First-principles data

Calculations on HfS2 (C2/m) with AK13 yield a hole mass (harmonic mean over directions) of 1.238 m_e. With r²SCAN, we obtain for the point defect P_O in B8 BaO (1 out of 24) a net spin moment of the cell of 1 μB. With GGA-PBEsol, we obtain for Ca4SeTe3 (Cmmm) a shear modulus (Hill average) of 27.33 GPa, a Young's modulus (Hill average) of 67.64 GPa and a Poisson's ratio (Hill average) of 0.237. With BEEF-vdW, we obtain for TaNbRu4Co2 (Pmm2) a density of states within about 0.4 eV of the Fermi level of 1.191 states/eV per atom. With LDA+U, we obtain for Cu substituting for Te (6-fold site) in Te4O9 (R-3) (1 in 8) a theoretical widest gap near the Fermi level of 1.595 eV and a theoretical gap between filled and empty levels of 0.000 eV. With EV93, we obtain for Ge substituting for Al in Sc9ZrAl2 (P4/mmm) (1 in 4) a density of states within about 0.4 eV of the Fermi level of 1.349 states/eV per atom. Calculations on NaTl2CrCl6(11-20) surface (P-3m1) (13.8 Å thick film) with GGA-PBEsol yield an ionization energy of 6.0 eV. With HSE, we obtain for Ga2Al3Sb5(100) surface (I-4m2) (6.5 Å thick film) a surface energy of 0.6 J/m². Calculations on U2N2Te (I4/mmm) with SevenNet-l3i5 (machine-learned potential) yield a volume of 19 Å³ per atom. Measurements on it find a volume of 19.80 Å³/atom (diffraction). Calculations on the neutral point defect V_Th in Th3P4-type Th3Sb4 (Sb-rich limit, 28-atom supercell) with PET-OMat-S (machine-learned potential) yield a formation energy of 1.3 eV. Calculations on Y2CoPtC (P4/mmm) with optB86b-vdW yield a density of states within about 0.4 eV of the Fermi level of 0.495 states/eV per atom. With GAM, we obtain for Cd substituting for In in CaZnIn (Pnma) (1 in 8) a density of states within about 0.4 eV of the Fermi level of 0.513 states/eV per atom. Calculations on Ti4AlSiN2 (P-6m2) with r²SCAN yield a volume of 13 Å³ per atom. With r²SCAN, we obtain for the point defect C_B (5-fold site) in Sr3Rh8B6 (Fmmm) (1 out of 12) a density of states within about 0.4 eV of the Fermi level of 0.249 states/eV per atom. With rev-vdW-DF2, we obtain for a neutral La vacancy in LaAlGe (P-6m2) (24-atom cell, from the pure elements) a formation energy of 3.7 eV. Calculations on BaSr3S4 (Cmmm) with HSE yield a theoretical widest gap near the Fermi level of 3.314 eV and a theoretical gap between filled and empty levels of 3.314 eV.